Calculated properties

r2SCAN+U+rVV10 gives monoclinic niobium vanadium bromide NbVBr₆ (C2) a density of 4.60 g/cm3 and an energy above the convex hull of competing phases of 31 meV/atom.

DFT-PBE predicts that cubic rubidium potassium molybdenum fluoride Rb₂KMoF₆ (Fm3̄m) has a net magnetic moment μ of 0.00 μ_B/atom.

r2SCAN+U gives triclinic LiMn₂AsO₆ (P1) a volume of 10.0 Å3/atom.

DFT-r2SCAN gives monoclinic aluminum orthoborate (C2/c) a bulk modulus B0 of 266 GPa. When AlBO3 (R-3c) is measured, the bulk modulus is 207.2 GPa (synchrotron powder XRD in a diamond anvil cell at room temperature).

DFT-r2SCAN gives RbNaY2Te4 (R-3m) a volume of 34.6 Å3/atom.

DFT-PBE gives FeTlAs (P4/mmm) a volume increase of the magnetic state relative to the nonmagnetic state of 3.00 % and a ΣM of 0.61 %.

Boltzmann equation in PET-MAD, on a structure that the potential relaxed and DFT didn't gives rhombohedral lanthanum yttrium oxide (R3c) (temperature: 300) a wave-like tunneling fraction of κL at 300 K from the Boltzmann transport equation with a machine learning potential of 4 %, a MLIP-BTE ratio of four-phonon to total scattering for heat-conducting modes at T = 300 K of 4 %, a MFP below which phonons contribute 50% of κ_lat at 300 K (ML potential, BTE) of 81.6 nm, a 300 K lattice thermal conductivity (LTC) along a from the Peierls–Boltzmann equation using a machine-learned potential of 7.54 W m⁻¹ K⁻¹, a lattice contribution to the thermal conductivity along b at 300 K (Boltzmann transport, ML interatomic potential) of 7.54 W m⁻¹ K⁻¹ and a lattice thermal conductivity along [001] at 300 K obtained by solving the BTE with MLIP force constants of 6.08 W m⁻¹ K⁻¹.

r2SCAN+rVV10 predicts that trigonal indium selenoiodide (P3m1) has a density of 5.71 g/cm3, an energy above the convex hull of competing phases of -6 meV/atom and a cohesive energy Ec of 2.92 eV per atom. In experiments on InSeI (tetragonal, I41/a), the density is 4.69 g/cm³ (experimental density, not X-ray).

r2SCAN+U gives triclinic sodium manganese iron oxide NaMnFeO₄ (P1̄) a volume of 11.8 Å3/atom.

r2SCAN+rVV10 gives orthorhombic strontium copper scandium sulfide SrCuScS₃ (Cmcm) a bulk modulus B0 of 70 GPa.

DFT-r2SCAN predicts that trigonal AlGeSbO₆ (P312) has a shear modulus μ of 157.7 GPa and a Young's modulus of elasticity of 390 GPa.

DFT-r2SCAN predicts that SrCaReC2 (Pnma) has a net magnetic moment μ of 0.00 μ_B/atom.

r2SCAN+rVV10 predicts that tetragonal Cu₃PTe₄ (I4̄2m) has a theoretical energy gap of 0.00 eV.

DFT-r2SCAN predicts that triclinic lead gold oxide PbAuO₂ (P1̄) has a net magnetic moment μ of 0.00 μ_B/atom.

DFT-r2SCAN gives tetragonal lithium magnesium aluminum arsenide LiMgAlAs₂ (P4̄m2) a formation energy of -0.66 eV per atom.

r2SCAN+rVV10 predicts that triclinic sodium barium bismuth oxide Na₂BaBi₂O₅ (P1) has a theoretical energy gap of 2.76 eV.

DFT-r2SCAN gives trigonal hafnium tantalum silicide HfTa₄Si (P3m1) a volume of 17.6 Å3/atom.

G₀W₀@r2SCAN (with r2SCAN's spin-orbit coupling added) predicts that monoclinic Ba₂GeSe₄ (P2₁/m) has a theoretical spin-orbit-corrected G0W0 minimum direct gap of 2.89 eV and a smallest vertical gap minus band gap by single-shot GW including spin-orbit effects of 0.00 eV.

DFT-HSE06 gives rhombohedral thallium trifluoride (R3̄c) a theoretical direct gap Eg^dir of 3.53 eV.

DFT-HSE06 gives orthorhombic copper beryllium aluminum selenide CuBe₂AlSe₄ (P222₁) a theoretical direct gap Eg^dir of 2.79 eV, a density of 4.54 g/cm3 and an energy above the convex hull of competing phases of 32 meV/atom.

DFT-r2SCAN predicts that rhombohedral antimony sulfide iodide (R3) has a formation energy of -0.33 eV per atom. As measured, SbSI (phase not stated) has a formation enthalpy of -25.4 kcal/mol (vapour pressure measurement).

r2SCAN+rVV10 predicts that PbBi2O4 (P-1) has a formation energy of -1.27 eV per atom.

an optimally tuned hybrid (PBE-based) predicts that cubic barium hafnium tin oxide Ba₂HfSnO₆ (Fm3̄m) has a tuned SR EXX fraction of 25.0 % and a second central moment of the Wannier function used in the tuning procedure of 1.41 Å².

r2SCAN+rVV10 gives Ba2SrV2O8 (R3m) a density of 5.04 g/cm3, an energy above the convex hull of competing phases of 9 meV/atom and a cohesive energy Ec of 6.19 eV per atom.